Simulation summary

* RhNbSb (F-43m, No. 216): PBEsol+DMFT largest long-lived d-shell local moment in the paramagnetic state 0.376 Bohr magnetons, largest instantaneous d-electron local moment 1.791 Bohr magnetons, quasiparticle mass enhancement factor m*/mb 1.188
* Sn5InNi2Sr2 (Amm2, No. 38): HSEsol (remark: doubtful) formation energy referenced to the I4mm phases of SrNiSn3 and SrNiIn3 -13.61 meV atom⁻¹
* GaPtYSr (Amm2, No. 38): PET-OMAD-S (machine-learned potential) (remark: without LO-TO splitting) highest optical phonon frequency at Γ 180 cm^-1
* VTa2C3 (P-3m1, No. 164): GGA-PBEsol volume per atom 10 Å3/atom
* ordered In0.5Al0.5P0.5As0.5 (P3m1, No. 156): PET-MAD-S 1.6 (machine-learned potential) volume per atom 24 Å3/atom
* Co2IrNb (P4/mmm, No. 123), +1.6% biaxial strain parallel to (110), zero out-of-plane strain: r²SCAN intrinsic resistivity at 300 K 12 μΩ cm
* zinc-blende CdTe, (110) plane strained biaxially by +2%: PET-OMAD-S+D3(BJ) (machine-learned potential) mean κ_lat (T = 300 K) 6.342 W m⁻¹ K⁻¹, mean κ_lat of the monoisotopic crystal at T = 300 K 6.493 W m⁻¹ K⁻¹; vs experiment: unstrained CdTe (sphalerite, F-43m): thermal conductivity = 5.85 W/(m K) (300 K)
* CrAs2 (P-6m2, No. 187): GGA-PBEsol theoretical band gap 0.0 eV
* 3R-MoSe2 (R3m, No. 160), ε = -3% along [11-20], all other strain components zero: HSE06+D3 theoretical band gap 1.5 eV; vs experiment: MoSe2 (3-layer polytype, R3m): optical gap = 1.4 eV (nanostructure, 2 layers, 4 K, photoluminescence)
* HfZrTi2Ni4Ge4 (Pm), +1.12% shear strain between [010] and [001]: GGA-PBEsol (remark: without LO-TO splitting) highest optical phonon frequency at Γ 294 cm^-1
* NbGaPb2O6 (P4/mmm, No. 123): r²SCAN volume per atom 13 Å3/atom
* VSi (P213, No. 198): vdW-DF3-opt2 volume per atom 13 Å3/atom
* HfZnAs2 (R-3m, No. 166): r²SCAN E_form -0.5 eV per atom
* InIr7 (Fm-3m, No. 225): r²SCAN theoretical density 20.57 g/cc, mean nearest-neighbour (NN) spacing 2.752 Å, a-axis length 7.783 Å, average Ir-site bond length (12 nearest neighbors) 2.752 Å
* AlCuPt2 (Pmmm, No. 47): GGA-PBEsol (remark: doubtful) average Fermi velocity 8.393 10⁵ m/s
* SrLiAs (P4/nmm, No. 129): GAM (remark: doubtful) static dielectric constant ε0 23
* Mg2BeTe3 (Cc): PBEsol+D3(BJ) average electron effective mass 0.37 mₑ
* Bi4MgO8 (P-1, No. 2): PET-OMAD-S+D3(BJ) (machine-learned potential) volume per atom 15 Å3/atom
* MgZn3Se2Te2 (P3m1), at 2 GPa: HSE volume per atom 26 Å3/atom
* ordered In0.6Ga0.4As0.2P0.8 (R3m, No. 160): r²SCAN hole effective mass mh* harmonically averaged over directions 0.187 mₑ
* MgCd2ZnO4 (Cm): SCAN (remark: doubtful: it includes the strain energy of another functional's geometry) E_form -1.7 eV per atom
* PtRhTi2Si2 (P-6m2, No. 187): HSE theoretical band gap 0.0 eV
* ordered Al0.6Ga0.4P0.2As0.8 (Imm2, No. 44): HSE lowest zone-centre optic mode frequency (negative when imaginary) 70.85 cm^-1
* ordered Ga0.6Al0.4P0.2As0.8 (R3m, No. 160), -2.4% uniaxial strain parallel to [11-20]: r²SCAN (remark: without LO-TO splitting) highest optical phonon frequency at Γ 390 cm^-1